First-principles data

* Ag15In4Bi in P4/mmm, neutral In vacancy (site 1 of 2), 40-atom cell, from the pure elements: PET-MAD-S 1.6 (machine-learned potential) ΔE$_f$ 1.10 eV
* K5LiAs2 in R-3m: HSE03 calculated energy gap 0.87 eV
* Co2B in I4/mcm, Si substituting for Co, 6.25% Si: DFT (PBEsol) average DOS within approximately ±0.4 eV of the Fermi level 0.978 states/eV per atom, spin polarisation in the vicinity of the Fermi level -38.14 %, cell spin magnetic moment 10.9 μB, maximum local spin moment 1.154 μB
* Rb$_2$LiIrH$_6$ in P$\bar{3}$m1, No. 164, (11$\bar{2}$0) surface, slab thickness = 8.9 Å: DFT (PBEsol) E$_{vac}$ − E$_{CBM}$ 2.03 eV
* Mo$_3$RuCo$_2$Si$_3$ in P3m1, No. 156, Ga-for-Si substitution (next to 3 Co, 3 Mo, 1 Ru and 3 Si), substitution level 1/12: r2SCAN meta-GGA lattice parameter a 3.953 Å, cell parameter along the c axis 9.905 Å, average distance from the dopant site to its 10 nearest neighbors 2.663 Å, atomic volume change ΔΩ/Ω$_0$ 0.497 %
* cubic Fr2AgInCl6 in Fm-3m, No. 225, Zn-on-In substitution (ZnIn), 1 in 4: r²SCAN0 calculated largest energy gap near the Fermi level 2.308 eV, maximum local spin moment 0.104 μB
* Mg5Pd4In4 in I4/m, (110) surface, 8.6 Å film: SevenNet-0 (machine-learned potential) surface formation energy 0.46 J m⁻²
* SrFeRhAs$_2$ in I$\bar{4}$m2, No. 119: PET-OMat-S (machine-learned potential) lowest Γ-point phonon frequency excluding acoustic modes (imaginary reported as negative) 94.94 cm^-1
* TaNbAsP in Pc, neutral P vacancy (next to 4 Nb and 2 Ta), 32-atom cell, from the pure elements: r²SCAN+SOC (remark: doubtful: it includes the strain energy of another functional's geometry) ΔE$_f$ 4.70 eV
* Nb$_2$MoNi in P4/mmm, No. 123: MACE-MPA-0 (machine-learned potential) elastic stiffness coefficient c$_{44}$ 40.71 GPa, ν (Hill average) 0.374, longitudinal sound speed in the polycrystalline material 5.339 km s⁻¹, polycrystalline shear wave velocity 2.394 km s⁻¹, θ$_D$^el 320.8 K
* NbTi$_3$O$_8$ in C2/m, No. 12, neutral O vacancy (site 2 of 3), 36 atoms per supercell: r2SCAN meta-GGA mean radial displacement of the defect's first coordination shell (positive outward) 0.271 Å, greatest distance moved by any host atom 0.335 Å
* HfAuAg in P4/mmm, No. 123: HSE06 hybrid DFT (remark: doubtful: it includes the strain energy of another functional's geometry) formation energy -0.28 eV/atom
* WPdNi$_6$ in P4/mmm, No. 123: PBEsol+DMFT highest long-lived on-site d-electron moment in the paramagnetic (PM) phase 0.296 μB, maximum short-time (τ = 0) d-shell moment 1.044 μB
* SrCuSF in P4/nmm, As substituting for S, 1 in 8: HSE06 hybrid DFT calculated largest energy gap near the Fermi level 2.127 eV, calculated energy separation between the highest filled and lowest empty states 0.000 eV, maximum local spin moment 0.184 μB; vs experiment: undoped SrCuSF (P4/nmm): band gap = 3.1 eV
* Pb4S3Te in Cmmm, Br substituting for S (site 2 of 2), 1 in 12: HSE06 hybrid DFT calculated largest energy gap near the Fermi level 0.699 eV, calculated energy separation between the highest filled and lowest empty states 0.000 eV
* Y$_2$InSn$_2$ in P4/mbm, No. 127, (100) surface, slab thickness = 15.4 Å: OFR2 (remark: doubtful: it includes the strain energy of another functional's geometry) surface formation energy 0.84 J m⁻²
* Pb$_3$SeTe$_2$ in P4/nmm, No. 129, (100) surface, slab thickness = 11.3 Å: SCAN+rVV10 (remark: doubtful: it includes the strain energy of another functional's geometry) surface formation energy 0.39 J m⁻²
* Mg4GaSn5 in P4/mmm, (110) surface, 4.7 Å film: DFT-LDA average DOS within approximately ±0.2 eV of the Fermi level 0.471 states/eV per atom
* Ca$_5$MgGa$_2$ in Fmmm, No. 69, neutral Ga vacancy, 32-site supercell, all Δμ = 0 relative to the elemental phases: MS-B86bl (remark: doubtful: it includes the strain energy of another functional's geometry) ΔE$_f$ 1.16 eV
* Sr$_2$Cu in I4/mcm, No. 140, (101) surface, slab thickness = 10.3 Å: r²SCAN+D4+SOC average DOS within approximately ±0.2 eV of the Fermi level 0.826 states/eV per atom
* MnCo2 in Cmcm, (001) surface, 3.9 Å film: DFT (PBEsol) mean nearest-neighbour (NN) spacing 2.305 Å, slab thickness d between the centres of the outermost atoms 1.953 Å, minimum interatomic distance 2.295 Å
* Ca$_4$GeS$_5$ in I4, No. 79: DFT (PBEsol) average volume per atom 22.0 A^3/atom
* ordered Ti$_5$Ta$_{0.5}$Nb$_{0.5}$ in C2/m, No. 12: r2SCAN meta-GGA formation energy 0.08 eV/atom
* NiRhF$_6$ in P312, No. 149: LDA+U maximum local spin moment 1.753 μB
* Ir2HgO6 in P-31m, neutral Hg-on-Ir antisite, 27-atom cell: DFT-LDA average DOS within approximately ±0.4 eV of the Fermi level 0.718 states/eV per atom, cell spin magnetic moment 0.001 μB, maximum local spin moment 0.002 μB
* AuAg$_2$Sn$_2$ in I4mm, No. 107: r2SCAN meta-GGA average DOS within approximately ±0.4 eV of the Fermi level 0.345 states/eV per atom
* Au$_5$GaSn$_4$ in P1, No. 1, neutral Sn on the Au site (site 5 of 5), 30 atoms per supercell: r2SCAN meta-GGA mean radial displacement of the defect's first coordination shell (positive outward) 0.140 Å, greatest distance moved by any host atom 0.382 Å
* PtZn$_3$ in I4/mmm, No. 139, Ir-for-Pt substitution, substitution level 1/9: r²SCAN+SOC average DOS within approximately ±0.4 eV of the Fermi level 0.228 states/eV per atom
* Ca$_4$Bi$_2$Sb in I$\bar{4}$2d, No. 122, Cd-for-Bi substitution, substitution level 1/8: DFT-LDA average DOS within approximately ±0.4 eV of the Fermi level 0.424 states/eV per atom
* Ga$_6$AlAs$_4$Sb$_3$ in P1, No. 1, P-for-As substitution (site 2 of 4), substitution level 1/8: r2SCAN meta-GGA lattice parameter a 4.145 Å, lattice parameter b 7.160 Å, cell parameter along the c axis 12.41 Å, average distance from the dopant site to its 4 nearest neighbors 2.411 Å, atomic volume change ΔΩ/Ω$_0$ -0.832 %
* RhIn$_5$ in Pmma, No. 51, neutral In vacancy (site 1 of 4), 24 atoms per supercell: r²SCAN+SOC average DOS within approximately ±0.4 eV of the Fermi level 0.418 states/eV per atom
* KLiS in P6$_3$/mmc, No. 194, (11$\bar{2}$0) surface, slab thickness = 6.2 Å: r2SCAN meta-GGA ionisation energy 4.37 eV